| formula | symmetry | system | experiment | theory | remark | result |
|---|---|---|---|---|---|---|
| Li2NbVSe4 | P-6m2 | (11-20) surface, 5.1 Å thin film | - | r2SCAN meta-GGA | - | work function Φ 4.62 eV |
| WSc6O12 | R-3, #148 | substitutional Na on the Sc site, with 16.7% sodium | - | r2SCAN meta-GGA | - | cell spin magnetic moment 2 μ_B; maximum site-projected spin moment 0.602 μ_B |
| ZrNi2Zn3 | P6/mmm | neutral V_Zr defect, 36-atom simulation cell, with respect to the elemental phases | - | DFT-LDA | doubtful: it includes the strain energy of another functional's geometry | formation enthalpy 4.45 eV |
| ordered AlP0.2Sb0.8 | I-4 | neutral V_Al defect (next to 4 Sb), 40-atom simulation cell, with respect to the elemental phases | - | PBEsol+D3(BJ) | doubtful: it includes the strain energy of another functional's geometry | formation enthalpy 2.74 eV |
| NaMgIrH6 | F-43m | Au_Mg defect, site fraction 1/4 | - | vdW-DF | - | cell spin magnetic moment 1 μ_B; maximum site-projected spin moment 0.281 μ_B |
| ScNi2Zn | P4/mmm | (110) surface, 6.6 Å thin film | - | MACE-MPA-0 (machine-learned potential) | - | surface formation energy 1.19 J/m^2 |
| ordered Sn0.2Ge0.6Si0.2 | Cm | neutral Ge_Si defect (site 2 of 2), supercell of 30 atoms | - | r2SCAN meta-GGA | - | mean outward relaxation of the nearest neighbours around the defect 0.042 angstrom; largest displacement of a host atom 0.043 angstrom |
| Te2As2Se | R-3m | - | - | PBEsol+D3(BJ) | doubtful: it includes the strain energy of another functional's geometry | ΔH_f -0.05 eV per atom |
| Zr3Ir2PdAl3 | P-62m | - | - | HSE06 hybrid DFT | - | calculated band gap E_g 0.00 eV |
| ZrTiGeSi3 | C2 | (100) surface, 8.7 Å thin film | - | r²SCAN+rVV10 | - | work function Φ 4.13 eV |
| Pt8Al | - | (100) film, about 8 Å thick ({110} on the underlying cubic axes), with Pd for the outermost Pt | - | DFT (PBEsol) | - | mean nearest-neighbor separation 2.676 angstrom; thickness t measured between outermost atomic centres 6.781 angstrom; shortest interatomic distance between a substituted site and the remainder of the film 2.635 angstrom |
| Sc4ZnN3 | P63/mmc | Y_Sc defect (6-fold site), 12.5% Y-doped | - | r2SCAN meta-GGA | - | average DOS within approximately ±0.4 eV of the Fermi level 0.379 states/eV per atom |
| KIrF6 | - | (11-20)-cut slab, around 8 Å in thickness, indices relative to the ordered structure's axes, outermost F exchanged for Br | - | optPBE-vdW | - | EA 5.78 eV |
| hexagonal perovskite Ba5Ta4O15 | - | Na_Ba defect (site 1 of 3), site fraction 1/5 | undoped Ba5Ta4O15 (P-3m1): band gap 3.98 eV (powder, UV-vis diffuse reflectance) | r2SCAN meta-GGA | - | calculated maximum gap around the Fermi energy 3.450 eV; calculated ε(lowest unoccupied) − ε(highest occupied) 0.000 eV |
| Mg4Au3Ga | P4/mmm | (110) surface, 9.3 Å thin film | - | r2SCAN meta-GGA | - | work function Φ 3.94 eV |
| HfAuN | Pmmn | (100) surface, 9.2 Å thin film | - | DFT-LDA | - | work function Φ 4.29 eV |
| ZnMoO4 | P2/c | Mn substituting for Mo, 1 in 4 | - | DFT (PBEsol) | - | substitution energy 3.83 eV |
| Ag8SbP2 | C2/m | - | - | DFT-LDA | doubtful: it includes the strain energy of another functional's geometry | ΔH_f 0.16 eV per atom |
| MgIn4Ga4 | I4/mmm | - | - | GAM | doubtful: it includes the strain energy of another functional's geometry | ΔH_f -0.04 eV per atom |
| PdPtSi4 | Fdd2 | - | - | HSE06 hybrid DFT | - | energy of mixing ΔE_mix (reference states: PtSi2 and PdSi2, both in space group Pnnm) 0.794 meV per atom |
| H2V2O5 | C2/m | (100) surface, 11.9 Å film | - | MACE-MPA-0 (machine-learned potential) | - | surface formation energy 0.50 J/m^2 |
| In8Se | - | (100) film, about 11 Å thick, with Ga for the outermost In | - | HSE06 hybrid DFT | - | average DOS within approximately ±0.2 eV of the Fermi level 0.356 states/eV per atom |
| MgSn3O4 | I4mm | two-dimensional crystal, 1-layer slab | - | PET-OMat-S+D3(BJ) (machine-learned potential) | - | energy of cleavage 0.67 J/m^2 |
| HfTaFe4 | F-43m | - | - | mBEEF | - | average DOS within approximately ±0.4 eV of the Fermi level 0.732 states/eV per atom; spin polarization near the Fermi level -20.43 %; maximum site-projected spin moment 2.254 μ_B |
| CoSi4 | P3121 | Ir_Co defect, site fraction 1/6 | - | r²SCAN+rVV10 | - | average DOS within approximately ±0.4 eV of the Fermi level 0.207 states/eV per atom |
| CrTiZrN3 | I4mm | neutral Cr_Zr defect, supercell of 30 atoms | - | HSE06 hybrid DFT | - | average DOS within approximately ±0.4 eV of the Fermi level 0.255 states/eV per atom; spin polarization near the Fermi level -8.73 %; cell spin magnetic moment 14.56 μ_B; maximum site-projected spin moment 3.001 μ_B |
| Sr2Pt3AuSi4 | P-4m2 | Li substituting for Au, 1 in 4 | - | DFT (PBEsol) | - | average DOS within approximately ±0.4 eV of the Fermi level 0.430 states/eV per atom |
| Au2CuZn4 | R-3m | (0001) surface, 20.4 Å thin film | - | r2SCAN meta-GGA | - | mean nearest-neighbor separation 2.562 angstrom; extent of the slab's atomic coordinates along the surface normal 18.51 angstrom; minimum nearest-neighbour distance 2.493 angstrom |
| Mg2Sc3Ag | P4/mmm | neutral V_Mg defect, supercell of 24 atoms | - | r2SCAN meta-GGA | - | mean outward relaxation of the nearest neighbours around the defect -0.066 angstrom; largest displacement of a host atom 0.159 angstrom |
| Zr5Te4 | I4/m | N_Te defect, site fraction 1/12 | - | vdW-DF-C09 | - | average DOS within approximately ±0.4 eV of the Fermi level 0.672 states/eV per atom |
| Y3CuZn2 | P4/mmm | (101) surface, 6.6 Å thin film | - | HSE06 hybrid DFT | - | calculated band gap E_g 0.00 eV |
| FeCoPt2Ni3 | P2/m | - | - | HSE06 hybrid DFT | doubtful: it includes the strain energy of another functional's geometry | ΔH_f -0.19 eV per atom |